{"formula": "Mn2ReCSn", "sg": "P4/mmm", "xc": "DFT (PBEsol)", "unit cell dimension a [Å]": 3.900, "cell length c [Å]": 4.080, "theoretical density [g/cc]": 11.42, "average nearest-neighbor distance [Å]": 2.129, "smallest first-neighbour distance of manganese [Å]": 1.950, "first-shell Mn bond distance (max.) [Å]": 1.950}
{"formula": "Ge₂SSnTe₂", "sg": "Cm", "case": "+1% [010] uniaxial strain", "xc": "DFT (PBE)", "unit cell dimension a [Å]": 7.659, "b [Å]": 4.247, "cell length c [Å]": 10.24, "theoretical density [g/cc]": 5.497, "average nearest-neighbor distance [Å]": 2.723, "smallest first-neighbour distance of tin [Å]": 2.766}
{"formula": "CrVO4-type PVO4", "sg": "Cmcm", "xc": "DFT (PBE)", "remark": "not the ground state", "unit cell dimension a [Å]": 5.260, "b [Å]": 7.893, "cell length c [Å]": 6.421, "theoretical density [g/cc]": 3.636, "average nearest-neighbor distance [Å]": 1.615, "experiment": "a = 5.232, b = 7.774, c = 6.285 Å (diffraction, on the paper's own axes)"}
{"formula": "AlB2-type NbB2", "sg": "P6/mmm", "xc": "DFT (PBE)", "unit cell dimension a [Å]": 3.109, "cell length c [Å]": 3.324, "theoretical density [g/cc]": 6.838, "average nearest-neighbor distance [Å]": 2.012, "smallest first-neighbour distance of niobium [Å]": 2.446, "first-shell Nb bond distance (max.) [Å]": 2.446, "experiment": "a = 3.089, c = 3.3 Å (ε, AlB2 type), density 7 g/cm³ (ε, hexagonal, theoretical density)"}
{"formula": "Ba₂FeNbO₆", "sg": "P4/mmm", "xc": "DFT (PBEsol)", "remark": "not the ground state", "unit cell dimension a [Å]": 3.984, "cell length c [Å]": 8.203, "theoretical density [g/cc]": 6.623, "average nearest-neighbor distance [Å]": 2.132}
{"formula": "LaNb₂O₈Y", "sg": "C2", "xc": "DFT (PBE)", "unit cell dimension a [Å]": 7.350, "b [Å]": 11.39, "cell length c [Å]": 5.233, "theoretical density [g/cc]": 5.569, "average nearest-neighbor distance [Å]": 1.970, "∠(a, c) of the conventional cell [degrees]": 132.5}
{"formula": "AuCo₆Ge₄", "sg": "R3̄m", "xc": "DFT (PBE)", "unit cell dimension a [Å]": 5.076, "cell length c [Å]": 19.00}
{"formula": "C₃Fe₁₇Sc₂", "sg": "R3̄m", "case": "+1.2% [0001] uniaxial strain", "xc": "DFT (PBEsol)", "unit cell dimension a [Å]": 8.274, "cell length c [Å]": 12.43, "theoretical density [g/cc]": 7.270, "average nearest-neighbor distance [Å]": 2.022, "smallest first-neighbour distance of iron [Å]": 1.816, "first-shell Fe bond distance (max.) [Å]": 2.979}
{"formula": "NbO₆Sr₂Ti", "sg": "P4/mmm", "case": "+1.6% [001] uniaxial strain", "xc": "DFT (PBEsol)", "unit cell dimension a [Å]": 3.947, "cell length c [Å]": 8.046, "theoretical density [g/cc]": 5.458, "average nearest-neighbor distance [Å]": 2.128, "smallest first-neighbour distance of oxygen [Å]": 1.974, "first-shell O bond distance (max.) [Å]": 2.023}
{"formula": "AgIn₂LiTe₄", "sg": "I4̄", "xc": "DFT (PBEsol)", "unit cell dimension a [Å]": 6.426, "cell length c [Å]": 12.66, "theoretical density [g/cc]": 5.429, "average nearest-neighbor distance [Å]": 2.743}
{"formula": "PtSi₂Ti", "sg": "Pmn2₁", "case": "-1% equibiaxial strain in (100)", "xc": "DFT (PBE)", "unit cell dimension a [Å]": 4.091, "b [Å]": 5.601, "cell length c [Å]": 5.059, "theoretical density [g/cc]": 8.571, "average nearest-neighbor distance [Å]": 2.552, "smallest first-neighbour distance of titanium [Å]": 2.599}
{"formula": "HfLi₈O₆", "sg": "R3̄", "xc": "DFT (PBEsol)", "unit cell dimension a [Å]": 5.434, "cell length c [Å]": 15.32, "theoretical density [g/cc]": 4.196, "average nearest-neighbor distance [Å]": 1.923, "smallest first-neighbour distance of lithium [Å]": 1.874, "first-shell Li bond distance (max.) [Å]": 2.612}